| crystal | symmetry | system | method | result | lab value |
|---|---|---|---|---|---|
| CaCuO2 | P4/mmm | - | DFT-PBEsol | unit-cell parameter a 3.817 Å; lattice parameter c 3.148 Å; mass density 4.909 g/cm^3; mean nearest-neighbor separation 2.050 Å; shortest O–neighbor distance in the first coordination shell 1.909 Å; distance from oxygen to the furthest atom in its first coordination sphere 1.909 Å | a = 3.85, c = 3.16 Å (tetragonal) |
| rutile-type IrO2 | - | - | DFT-PBEsol | unit-cell parameter a 4.485 Å; lattice parameter c 3.165 Å; mass density 11.70 g/cm^3; mean nearest-neighbor separation 1.959 Å; shortest O–neighbor distance in the first coordination shell 1.959 Å; distance from oxygen to the furthest atom in its first coordination sphere 1.993 Å | a = 4.49, c = 3.14 Å (rutile), density 11.72 g/cm³ (tetragonal) |
| Nb2AlC MAX phase | P63/mmc | - | DFT-PBEsol | unit-cell parameter a 3.091 Å; lattice parameter c 13.84 Å; mass density 6.518 g/cm^3; mean nearest-neighbor separation 2.340 Å | a = 3.103, c = 13.83 Å, density 6.5 g/cm³ (theoretical density from lattice parameters) |
| zinc blende HgTe | - | - | DFT-PBEsol | unit-cell parameter a 6.518 Å; mass density 7.873 g/cm^3; mean nearest-neighbor separation 2.822 Å; average nearest-neighbor distance around Hg (CN = 4) 2.822 Å | a = 6.463 Å (zincblende, 300 K), density 8.17 g/cm³ |
| beta1-Cu3Al | - | under 5 GPa | DFT-r2SCAN | unit-cell parameter a 5.722 Å; mass density 7.714 g/cm^3; mean nearest-neighbor separation 2.478 Å; shortest Al–neighbor distance in the first coordination shell 2.478 Å; distance from aluminum to the furthest atom in its first coordination sphere 2.478 Å; volumetric strain -3.033 % | Cu3Al (β1, BiF3 type, Fm-3m) at ambient pressure: a = 5.84 Å (listed for 300-600 C) |
| NbRu3Al2 | P-3m1 | - | DFT-PBEsol | unit-cell parameter a 4.303 Å; lattice parameter c 5.229 Å; mass density 8.912 g/cm^3; mean nearest-neighbor separation 2.595 Å | - |
| LaYO3 | P3m1 | - | DFT-PBEsol | unit-cell parameter a 3.779 Å; lattice parameter c 5.912 Å; mass density 6.263 g/cm^3; mean nearest-neighbor separation 2.308 Å | - |
| Li2CaGeO4 | I-42m | - | DFT-PBEsol | unit-cell parameter a 5.126 Å; lattice parameter c 6.562 Å; mass density 3.671 g/cm^3; mean nearest-neighbor separation 1.892 Å | a = 5.141, c = 6.595 Å (diffraction) |
| ordered Mg0.5Zn0.5O | P3m1 | -1.5% biaxial strain parallel to (0001) | DFT-PBEsol | unit-cell parameter a 3.216 Å; lattice parameter c 5.210 Å; mass density 4.329 g/cm^3; mean nearest-neighbor separation 1.961 Å; shortest Mg–neighbor distance in the first coordination shell 1.951 Å; distance from magnesium to the furthest atom in its first coordination sphere 1.980 Å | - |
| Li2ZrN2 | P-3m1 | +1.6% biaxial strain parallel to (0001) | DFT-PBEsol | unit-cell parameter a 3.311 Å; lattice parameter c 5.371 Å; mass density 4.335 g/cm^3; mean nearest-neighbor separation 2.131 Å; shortest N–neighbor distance in the first coordination shell 2.100 Å; distance from nitrogen to the furthest atom in its first coordination sphere 2.251 Å | unstrained Li2ZrN2 (P-3m1): a = 3.285, c = 5.461 Å (powder diffraction) |
| zinc-blende GaN | F-43m | - | DFT-PBEsol | unit-cell parameter a 4.497 Å; mass density 6.117 g/cm^3; mean nearest-neighbor separation 1.947 Å; average nearest-neighbor distance around N (CN = 4) 1.947 Å | a = 4.5 Å (cubic), density 6.08 g/cm³ (zincblende) |
| Au | Fm-3m | - | DFT-PBEsol | unit-cell parameter a 4.080 Å; mass density 19.27 g/cm^3; mean nearest-neighbor separation 2.885 Å; average nearest-neighbor distance around Au (CN = 12) 2.885 Å | a = 4.07 Å (cubic), density 19.3 g/cm³ (pure) |
| zinc-blende GaP | F-43m | - | DFT-PBEsol | unit-cell parameter a 5.437 Å; mass density 4.160 g/cm^3; mean nearest-neighbor separation 2.354 Å; average nearest-neighbor distance around Ga (CN = 4) 2.354 Å | a = 5.45 Å (zincblende, table headed low temperature), density 4.15 g/cm³ (zinc blende, from X-ray data) |
| rock salt KH | - | - | DFT-PBEsol | unit-cell parameter a 5.574 Å; mass density 1.538 g/cm^3; mean nearest-neighbor separation 2.787 Å; average nearest-neighbor distance around H (CN = 6) 2.787 Å | a = 5.7 Å (B1), density 1.43 g/cm³ (B1) |
| Ta3Ru2Al | P4/mmm | - | DFT-PBEsol | unit-cell parameter a 2.969 Å; lattice parameter c 10.88 Å; mass density 13.36 g/cm^3; mean nearest-neighbor separation 2.734 Å | - |
| CaZn2P2 | P-3m1 | - | DFT-PBEsol | unit-cell parameter a 3.980 Å; lattice parameter c 6.716 Å; mass density 4.195 g/cm^3; mean nearest-neighbor separation 2.502 Å | a = 4.038, c = 6.836 Å (diffraction) |